| formula | space group | system | functional | remark | result | expt. |
|---|---|---|---|---|---|---|
| As2Se5 | Fdd2, orthorhombic | bismuth substituting for selenium (next to 2 As), 1 out of 20 | HSE06 | - | calculated widest DOS gap near the Fermi level EF 0.402 eV; calculated energy gap between occupied and unoccupied states 0.000 eV | - |
| MgPt3O6 | Cmmm | Li substituting for Mg, 1 in 4 | HSE06 | - | calculated widest DOS gap near the Fermi level EF 1.614 eV; calculated energy gap between occupied and unoccupied states 0.000 eV | - |
| Cs3H2Br | P-3m1, trigonal | - | PBEsol | - | calculated widest DOS gap near the Fermi level EF 2.561 eV; calculated energy gap between occupied and unoccupied states 2.561 eV | - |
| Rb2TeCl2Br4 | I4/m, tetragonal | antimony substituting for tellurium, 1 out of 4 | PBEsol | - | calculated widest DOS gap near the Fermi level EF 1.264 eV; calculated energy gap between occupied and unoccupied states 0.027 eV | - |
| Ga2Al3As5 | C2 | neutral Al vacancy (site 1 of 2), 40-atom cell | HSE06 | - | calculated widest DOS gap near the Fermi level EF 1.195 eV; calculated energy gap between occupied and unoccupied states 0.423 eV; total spin magnetic moment of the cell 3 μB; maximum site-projected spin moment 0.331 μB | - |
| In5GaP5As | Pmm2 | neutral P interstitial, 24-atom cell | r²SCAN+D3(BJ) | - | calculated widest DOS gap near the Fermi level EF 0.706 eV; calculated energy gap between occupied and unoccupied states 0.000 eV | - |
| PbZnS2 | P3m1 | neutral Pb vacancy (4-fold site), 32-atom cell | HSE06+D3(BJ) | doubtful: the moment doesn't fit the electron count, so bands are partly filled on this k-mesh | calculated widest DOS gap near the Fermi level EF 0.937 eV; calculated energy gap between occupied and unoccupied states 0.000 eV; total spin magnetic moment of the cell 1.5 μB; maximum site-projected spin moment 0.131 μB | - |
| fergusonite LaNbO4 | C2/c | In substituting for Nb, 1 in 4 | PBEsol | - | calculated widest DOS gap near the Fermi level EF 3.579 eV; calculated energy gap between occupied and unoccupied states 0.000 eV | LaNbO4 (C2/c): optical gap = 4.35 eV (from a fit that allows for excitons, at an unstated temperature, by diffuse reflectance, on a powder) |
| CaLa2ZrO6 | R3 | Hf substituting for La (site 2 of 2), 1 in 6 | PBE0-1/3 | - | calculated widest DOS gap near the Fermi level EF 4.518 eV; calculated energy gap between occupied and unoccupied states 2.386 eV; total spin magnetic moment of the cell 1 μB; maximum site-projected spin moment 0.383 μB | - |
| Sc2AlN3 | Pmmn | Zr substituting for Sc (site 2 of 2), 1 in 16 | HSE06 | - | calculated widest DOS gap near the Fermi level EF 1.278 eV; calculated energy gap between occupied and unoccupied states 0.000 eV | - |
| Ca2Ga2O5 | Ima2, orthorhombic | lead substituting for calcium, 1 out of 8 | r²SCAN+rVV10 | - | calculated widest DOS gap near the Fermi level EF 2.922 eV; calculated energy gap between occupied and unoccupied states 2.922 eV | - |
| SrCuInS3 | Cmcm, orthorhombic | neutral vacant strontium site, supercell of 36 atoms | AM05 | - | calculated widest DOS gap near the Fermi level EF 0.812 eV; calculated energy gap between occupied and unoccupied states 0.000 eV | - |
| ordered Cd0.4Hg0.2Zn0.4Te | Cm, monoclinic | - | HSE06 | - | calculated widest DOS gap near the Fermi level EF 1.095 eV; calculated energy gap between occupied and unoccupied states 1.095 eV | - |
| CdHgZn2Te4 | Cm | Al substituting for Hg, 1 in 4 | HSE06 | - | calculated widest DOS gap near the Fermi level EF 1.147 eV; calculated energy gap between occupied and unoccupied states 0.000 eV | - |
| pyrite-type MgO2 | - | beryllium substituting for oxygen, 3.12% Be substitution | mBJ | - | calculated widest DOS gap near the Fermi level EF 4.622 eV; calculated energy gap between occupied and unoccupied states 4.622 eV | MgO2 (Pa-3): optical gap = 4.41 eV (nanostructure, UV-Vis absorption) |
| SrGeF6 | R-3 | neutral F interstitial, 32-atom cell | DD-r²SCANH | doubtful | calculated widest DOS gap near the Fermi level EF 9.227 eV | - |
| cubic Y2O3 | Ia-3 | Ta substituting for Y (site 1 of 2), 1 in 16 | PBEsol | doubtful: the cell isn't fully relaxed | calculated widest DOS gap near the Fermi level EF 3.707 eV; calculated energy gap between occupied and unoccupied states 0.000 eV | undoped Y2O3 (Ia-3): band gap = 5.6 eV (approximate) |
| Cd6S5Se | R3, rhombohedral | zinc substituting for cadmium (site 1 of 4), 1 out of 12 | M06-2X | - | calculated widest DOS gap near the Fermi level EF 4.466 eV; calculated energy gap between occupied and unoccupied states 4.466 eV | - |
| Mg2HgZnS4 | I-42m | - | HSEsol | - | calculated widest DOS gap near the Fermi level EF 2.732 eV; calculated energy gap between occupied and unoccupied states 2.732 eV | - |
| AgVF6 | C2/m, monoclinic | neutral interstitial hydrogen, supercell of 32 atoms | HSE06 | doubtful | calculated widest DOS gap near the Fermi level EF 1.164 eV | - |
| ordered Mg0.5Cd0.5S0.5Se0.5 | Cm, monoclinic | - | HSE06 | - | calculated widest DOS gap near the Fermi level EF 2.606 eV; calculated energy gap between occupied and unoccupied states 2.606 eV | - |
| LiLa2AuO2Te2 | P-4m2 | - | r2SCAN | - | calculated widest DOS gap near the Fermi level EF 1.546 eV; calculated energy gap between occupied and unoccupied states 1.546 eV | - |
| α-KB3H8 | - | - | ωB97X | - | calculated widest DOS gap near the Fermi level EF 12.22 eV; calculated energy gap between occupied and unoccupied states 12.22 eV | - |
| Ag2Ga2Se3Po | C2, monoclinic | - | HSE06 | - | calculated widest DOS gap near the Fermi level EF 0.959 eV; calculated energy gap between occupied and unoccupied states 0.959 eV | - |
| Zn6S5Te | R3 | - | HSE06 | - | calculated widest DOS gap near the Fermi level EF 2.855 eV; calculated energy gap between occupied and unoccupied states 2.855 eV | - |
| CaTl2HgF6 | P1 | neutral Tl vacancy (6-fold site), 30-atom cell | LDA | - | calculated widest DOS gap near the Fermi level EF 2.114 eV; calculated energy gap between occupied and unoccupied states 0.153 eV | - |
| Ba2P7I | P21/m | - | MN15 | - | calculated widest DOS gap near the Fermi level EF 4.052 eV; calculated energy gap between occupied and unoccupied states 4.052 eV | - |
| MgGa5AlN2P5 | P1 | far pair | HSE06 | - | calculated widest DOS gap near the Fermi level EF 1.262 eV; calculated energy gap between occupied and unoccupied states 0.000 eV | - |
| Sr2LuNbO6 | P2_1/c, monoclinic | - | PBEsol | - | calculated widest DOS gap near the Fermi level EF 3.179 eV; calculated energy gap between occupied and unoccupied states 3.179 eV | - |
| In2Al5P2As5 | Cm | neutral P-on-As antisite (site 3 of 5), 42-atom cell | LDA | - | calculated widest DOS gap near the Fermi level EF 1.058 eV; calculated energy gap between occupied and unoccupied states 1.058 eV | - |
| B1 AlN | - | - | HISS | - | calculated widest DOS gap near the Fermi level EF 7.019 eV; calculated energy gap between occupied and unoccupied states 7.019 eV | AlN (wurtzite, P63mc): band gap = 6.2 eV (300 K, direct) |
| AlSCl | - | neutral vacant aluminum site in a sheet, supercell of 36 atoms | HSE06 | - | calculated widest DOS gap near the Fermi level EF 2.745 eV; calculated energy gap between occupied and unoccupied states 2.100 eV; maximum site-projected spin moment 0.702 μB | - |